{"formula": "antifluorite Na₂O", "xc": "DFT (PBEsol)", "D_calc [g/cm^3]": 2.436, "average nearest-neighbor distance [Å]": 2.394, "lattice parameter a [Å]": 5.529, "average distance from the O site to its 8 nearest neighbors [Å]": 2.394, "expt.": "density 2.39 g/cm³ (298 K), a = 5.55 Å (295 K)"}
{"formula": "rock-salt PbSe", "case": "+4.5% axial strain along [001] at fixed cross-section", "xc": "GW (G0W0 from PBEsol)", "calculated smallest valence-to-conduction band gap at the same k-point [eV]": 0.677, "expt.": "unstrained PbSe (rocksalt, Fm-3m): smallest direct gap 0.29 eV (300 K)"}
{"formula": "VNbCN", "sg": "R3m", "xc": "DFT (PBE)", "near-Fermi-level density of states (DOS, window half-width ≈ 0.2 eV) [states/eV per atom]": 0.425, "mean Fermi velocity ⟨vF⟩ [10⁵ m/s]": 4.631}
{"formula": "gamma TiAl", "case": "at 10 gigapascals", "xc": "DFT (PBEsol)", "(ρλ)_ab [10⁻¹⁶ Ω m²]": 7.433, "ρλ along the c-axis [10⁻¹⁶ Ω m²]": 9.680}
{"formula": "BeZnS2", "sg": "P-4m2", "xc": "PET-OMAD-S (machine-learned potential)", "S-wave velocity of the polycrystalline material [km/s]": 3.637, "elastic Debye temperature θD [K]": 472.6}
{"formula": "ordered In₀.₇₅Al₀.₂₅P", "sg": "P4̄m2", "xc": "DFT (PBEsol)", "polycrystalline shear modulus in the Voigt-Reuss-Hill approximation [GPa]": 34.95, "VRH Young's modulus [GPa]": 90.12, "c11 [GPa]": 125.9, "c12 [GPa]": 32.87, "c13 [GPa]": 55.98}
{"formula": "AgTaW₂", "sg": "Cmm2", "xc": "PET-OMat-S (machine-learned potential)", "remark": "without LO-TO splitting", "top zone-centre optical mode [cm-1]": 189}
{"formula": "CaCAs₂", "sg": "R3̄m", "xc": "GLLB-SC", "hole effective mass (harmonic mean over directions) [m_e]": 0.288}
{"formula": "Ta3WC2", "sg": "P3m1", "xc": "r2SCAN meta-GGA", "(ρλ)_ab [10⁻¹⁶ Ω m²]": 16.31, "ρλ along the c-axis [10⁻¹⁶ Ω m²]": 14.27, "ν (Hill average)": 0.273, "longitudinal acoustic velocity (polycrystalline average) [km/s]": 5.630, "S-wave velocity of the polycrystalline material [km/s]": 3.146, "elastic Debye temperature θD [K]": 438.6}
{"formula": "K₄BrF₃", "sg": "Pm3̄m", "xc": "PET-OMAD-S (machine-learned potential)", "B0 [GPa]": 22}
{"formula": "ordered Na₀.₂₅Li₀.₇₅H", "sg": "Pm3̄m", "xc": "DFT (PBEsol)", "D_calc [g/cm^3]": 1.036, "average nearest-neighbor distance [Å]": 2.124, "lattice parameter a [Å]": 4.248, "mean separation ⟨d⟩ between lithium and its 6 closest neighbors [Å]": 2.124, "mean separation ⟨d⟩ between sodium and its 6 closest neighbors [Å]": 2.124}
{"formula": "fluorite-type AuIn₂", "case": "ε_biax = +1.6% in the (001) plane, all other strains zero", "xc": "r2SCAN meta-GGA", "near-Fermi-level density of states (DOS, window half-width ≈ 0.2 eV) [states/eV per atom]": 0.341, "mean Fermi velocity ⟨vF⟩ [10⁵ m/s]": 11.90, "strain energy [meV per atom]": 4.648, "average in-plane normal stress (+ tensile, − compressive) [GPa]": 2.035}
{"formula": "ZnTe", "sg": "F4̄3m", "xc": "DFT-LDA", "remark": "without LO-TO splitting", "top zone-centre optical mode [cm-1]": 194, "expt.": "highest zone-centre phonon 177 cm⁻¹ (zinc blende, single crystal, 300 K, off-resonance Raman)"}
{"formula": "cubic LaH₂", "xc": "DFT (PBEsol)", "lattice parameter a [Å]": 5.595, "D_calc [g/cm^3]": 5.344, "average nearest-neighbor distance [Å]": 2.423, "d_min(La–first shell) [Å]": 2.423, "longest La bond length in the first coordination shell [Å]": 2.423, "expt.": "a = 5.663 Å, density 5.14 g/cm³ (fcc)"}
{"formula": "ordered Ga₀.₅Al₀.₅N", "sg": "R3m", "case": "at 3 gigapascals", "xc": "DFT (PBEsol)", "lowest ω_opt(Γ) (< 0 if imaginary) [cm-1]": 174.7, "direction-averaged lattice contribution to the thermal conductivity at 300 K [W m-1 K-1]": 156.0, "lattice thermal conductivity perpendicular to the c axis at 300 K [W m-1 K-1]": 175.3, "phonon thermal conductivity along the c-axis at 300 K [W m-1 K-1]": 117.4, "mean phonon thermal conductivity κph at 300 K, excluding phonon-isotope scattering [W m-1 K-1]": 170.9}
{"formula": "VZn₃", "sg": "Pm3̄m", "xc": "DFT (PBEsol)", "remark": "without LO-TO splitting", "top zone-centre optical mode [cm-1]": 277}
{"formula": "rock-salt SrS", "sg": "Fm-3m", "case": "+3.6% uniaxial strain along [111], other dimensions held", "xc": "HSE06@PBE", "calculated smallest valence-to-conduction band gap at the same k-point [eV]": 3.995, "expt.": "unstrained SrS (NaCl structure, Fm-3m): smallest direct gap 4.83 eV (2 K, at X)"}
{"formula": "WGeC2", "sg": "R3m", "case": "on the lattice of WSiC2", "xc": "r2SCAN meta-GGA", "near-Fermi-level density of states (DOS, window half-width ≈ 0.2 eV) [states/eV per atom]": 0.310, "mean Fermi velocity ⟨vF⟩ [10⁵ m/s]": 4.380, "ħω_p (directional average) [eV]": 3.982, "ωp (basal plane) [eV]": 4.301, "c-axis unscreened plasma energy [eV]": 3.249, "⟨ρλ⟩ (orientational average) [10⁻¹⁶ Ω m²]": 14.85}
{"formula": "rock-salt ScN", "sg": "Fm3̄m", "case": "at 4 gigapascals", "xc": "r2SCAN+rVV10", "mean atomic volume [Å3/atom]": 11.2, "expt.": "ScN (Fm-3m) at ambient pressure: volume 11.46 Å³/atom (diffraction)"}
{"formula": "NaAg2", "sg": "Fd-3m", "xc": "DFT (PBEsol)", "mean atomic volume [Å3/atom]": 20.1, "expt.": "volume 20.72 Å³/atom (diffraction)"}
{"formula": "rock-salt CaSe", "xc": "GW (G0W0 from PBE)", "calculated electronic band gap [eV]": 3.58, "expt.": "band gap 3.85 eV (NaCl structure, 2 K, indirect, X-Gamma)"}
{"formula": "Cs₂NaVCl₆", "sg": "Fm3̄m", "xc": "DFT-LDA", "magnetic moment per atom [μB/atom]": 0.20}
{"formula": "BN", "sg": "P6̄m2", "case": "at 3 gigapascals", "xc": "GFN1-xTB (tight binding)", "calculated electronic band gap [eV]": 3.81, "expt.": "BN (P-6m2) at ambient pressure: optical gap 6.04 eV (deep-UV cryogenic micro-photoluminescence of the exciton)"}
{"formula": "antiperovskite Sc₃InC", "sg": "Pm3̄m", "case": "cell parameters taken from Sc₃AlC", "xc": "DFT-LDA", "near-Fermi-level density of states (DOS, window half-width ≈ 0.2 eV) [states/eV per atom]": 0.153}
{"formula": "MoP", "sg": "P6̄m2", "case": "+0.75% uniaxial deformation along [11̄00]", "xc": "DFT (PBEsol)", "near-Fermi-level density of states (DOS, window half-width ≈ 0.2 eV) [states/eV per atom]": 0.391, "mean Fermi velocity ⟨vF⟩ [10⁵ m/s]": 6.207, "ħω_p (directional average) [eV]": 5.540, "⟨ρλ⟩ (orientational average) [10⁻¹⁶ Ω m²]": 10.93, "strain energy [meV per atom]": 0.734, "uniaxial tensile stress (negative in compression) [GPa]": 2.173}
{"formula": "D022 NbAl3", "sg": "I4/mmm", "case": "-1% uniaxial strain along [110]", "xc": "DFT (PBEsol)", "remark": "doubtful", "resistivity ρ at 300 K [μΩ-cm]": 20.6}
{"formula": "LaAuSb₂", "sg": "P4/nmm", "xc": "DFT (PBE)", "mean atomic volume [Å3/atom]": 26.6, "expt.": "volume 25.66 Å³/atom (diffraction)"}
{"formula": "rhombohedral BaTiO3", "sg": "R3m", "xc": "r2SCAN meta-GGA", "mean atomic volume [Å3/atom]": 13.0, "expt.": "volume 12.84 Å³/atom (diffraction)"}
{"formula": "ordered Mg₀.₅Zn₀.₅O", "sg": "P4̄m2", "case": "(100)-plane biaxial strain: -0.8%", "xc": "DFT (PBEsol)", "ν (Hill average)": 0.364, "longitudinal acoustic velocity (polycrystalline average) [km/s]": 6.674, "S-wave velocity of the polycrystalline material [km/s]": 3.085, "elastic Debye temperature θD [K]": 455.6}
{"formula": "Ta₂CuAl", "sg": "P4/mmm", "xc": "DFT (PBEsol)", "remark": "without LO-TO splitting", "top zone-centre optical mode [cm-1]": 309}
{"formula": "zinc-blende AlAs", "case": "(110)-plane biaxial strain: -2.4%", "xc": "GFN1-xTB (tight binding)", "mean atomic volume [Å3/atom]": 21.1, "expt.": "unstrained AlAs (F-43m): volume 22.67 Å³/atom (diffraction)"}
{"formula": "Lu₂VPO₈", "sg": "I4̄m2", "xc": "WC", "remark": "doubtful: it includes the strain energy of another functional's geometry", "heat of formation [eV/atom]": -3.07}